Computed values

rhombohedral ordered Mg0.5Zn0.5Se in R-3m, +1.12% shear strain between [11-20] and [0001] by GLLB-SC (remark: doubtful) => electron band mass 0.26 mₑ
rhombohedral ordered Ge0.5Si0.5C in R3m by DFT (PBE) => electron band mass 0.30 mₑ
tetragonal Li2CN2 in I4/mmm by DFT (PBEsol) => electron band mass 0.74 mₑ
trigonal ZnSiN2 in P3m1, at 1.5 GPa by DFT (LDA) => electron band mass 0.26 mₑ
cubic ZnS by PBEsol+D3 => electron band mass 0.17 mₑ; vs experiment: electron mass = 0.3 m_e (zincblende, 298 K)
tetragonal AlBN2 in P-4m2 by DFT (PBE) => electron band mass 0.42 mₑ
tetragonal PbTiO3 in P4mm, +1% biaxial strain in the (001) plane by vdW-DF2 (remark: doubtful) => electron band mass 0.81 mₑ
ferroelectric LiNbO3 in R3c, at 8 GPa by LAK => electron band mass 1.17 mₑ
zinc-blende CdSe in F-43m by TPSS => electron band mass 0.07 mₑ; vs experiment: CdSe (F-43m): electron mass = 0.119 m_e (film, doped, 10.5 nm, 4.2 K, cyclotron resonance)
tetragonal AlB2N3 in I-4m2, -0.8% biaxial strain in the (001) plane by PBE+D3(BJ) => electron band mass 0.44 mₑ
rhombohedral B2AsSb in R3m, at 8 GPa by DFT (PBE) => electron band mass 0.29 mₑ
AlB2N2P in I-4m2 by DFT (PBEsol) => electron band mass 0.33 mₑ
zinc-blende InP in F-43m, -0.75% biaxial strain in the (001) plane by DFT (LDA) => electron band mass 0.04 mₑ; vs experiment: unstrained InP (F-43m): electron mass = 0.08 m_e (300 K)
antifluorite Rb2S in Fm-3m by rSCAN => electron band mass 0.35 mₑ
PtS in P42/mmc by DFT (LDA) => electron band mass 1.08 mₑ
3C-SiC in F-43m by DFT (LDA) => electron band mass 0.29 mₑ; vs experiment: electron mass = 0.31 m_e (zincblende)
tetragonal K2PdBr4 in P4/mmm, +3% uniaxial strain along [001] by WC => electron band mass 0.77 mₑ
NaNbN2 in R-3m by PW91+SOC => electron band mass 0.63 mₑ
NaCl-type CaS, +2.4% uniaxial strain along [001], other dimensions held by GLLB-SC (remark: doubtful) => electron band mass 0.44 mₑ
rhombohedral B6P in R-3m, +2.4% biaxial strain in the (0001) plane by vdW-DF-C09 => electron band mass 0.37 mₑ
B3 ZnO, +1.2% uniaxial strain along [110] by PBE+D3(BJ) => electron band mass 0.12 mₑ; vs experiment: unstrained ZnO (P63mc): electron mass = 0.24 m_e (298 K)
cubic NaSbF6 in Fm-3m by DFT (PBEsol) => electron band mass 0.91 mₑ
B1 BaS, -1.5% biaxial strain in the (111) plane by DFT (PBE) => electron band mass 0.42 mₑ
NaLi3I4 in Pm-3m by PBE+D3 => electron band mass 0.31 mₑ
brucite MgH2O2 in P-3m1 by DFT (PBE) => electron band mass 0.44 mₑ
tetragonal ScTaO4 in I-4m2, on the lattice of YTaO4 by DFT (PBEsol) (remark: doubtful) => electron band mass 0.52 mₑ
hawleyite (CdS), -2.4% biaxial strain in the (001) plane by DFT (PBEsol) => electron band mass 0.11 mₑ; vs experiment: unstrained CdS (P63mc): electron mass = 0.2 m_e (at Γ)
rhombohedral NaInO2 in R-3m, +1% uniaxial strain along [0001] by mBJ => electron band mass 0.43 mₑ
3C-GaP, at 0.5 GPa by PW91 (remark: doubtful) => electron band mass 0.31 mₑ; vs experiment: GaP (F-43m): electron mass = 0.25 m_e (n-type, cyclotron mass, B along [100], pulsed-field cyclotron resonance)
w-BN, +1.5% shear strain between [11-20] and [0001] by SCAN => electron band mass 0.41 mₑ
LiMgAs in F-43m, at 10 GPa by DFT (LDA) => electron band mass 0.30 mₑ
cubic BAs in F-43m, at 7.5 GPa by GFN1-xTB (tight binding) => electron band mass 0.34 mₑ